DFT results

Within Stillinger-Weber (force field), hexagonal ZnSe is found to have a volume of 22.8 Å³/atom. Experimentally, it has a volume of 22.39 Å³/atom (diffraction). Cu2ZnSnS4 [I-42m] (-1.6% uniaxial strain along [001]) was studied in DFT (LDA), where its volume equals 19.1 Å³/atom. Experiment gives unstrained Cu2ZnSnS4 (I-4) a volume of 20.02 Å³/atom (293 K, diffraction). Within DFT-PBE, LiGeSi [R3m] is found to have a volume of 19.2 Å³/atom. LuYCl₆ [C2] (uniaxial [100] strain of +1%) was studied in PBE+D3(BJ), where its volume equals 29.6 Å³/atom. Within DFT-r2SCAN, WTaN₂ [Cm] (-1.6% (001) biaxial strain) is found to have a volume of 12.0 Å³/atom. B1 PbS was studied in TPSS, where its volume equals 26.6 Å³/atom. In the lab, it shows a volume of 26.15 Å³/atom (diffraction). Within vdW-DF, MgNaHBr₂ [Pmmm] (at 5 gigapascals) is found to have a volume of 19.8 Å³/atom. AlGaNP [P3m1] (uniaxial [112̄0] strain of -3%) was studied in DFT-PBEsol, where its volume equals 15.2 Å³/atom. 1T-TiSe₂ (+0.75% (0001) biaxial strain) was studied in DFT (LDA), where its volume equals 20.3 Å³/atom. When unstrained TiSe2 (P-3m1) is measured, the volume is 21.80 Å³/atom (diffraction). ordered In₀.₈Al₀.₂P₀.₈As₀.₂ [Imm2] was studied in PET-OMat-S (machine-learned potential), where its volume equals 25.8 Å³/atom. In₂B₄N₃P₃ [Amm2] was studied in PBE+D3(BJ), where its volume equals 15.1 Å³/atom. Within PET-OMat-S (machine-learned potential), NiNaKF₄ [Fmm2] is found to have a volume of 14.5 Å³/atom. Within rev-vdW-DF2, Ge₂SbGaTe₅ [P3m1] (-1.5% (0001) biaxial strain) is found to have a volume of 27.9 Å³/atom. GaBP₂ [P3̄m1] was studied in PET-OMat-S (machine-learned potential) (remark: doubtful: it relaxed to a cell whose proportions differ from the given one's by over 8%), where its volume equals 15.2 Å³/atom. Within r2SCAN+rVV10, AgNaSe [P4/nmm] is found to have a volume of 21.2 Å³/atom. L12 NbCo3 [Pm-3m] was studied in DFT-PBE, where its volume equals 12.0 Å³/atom.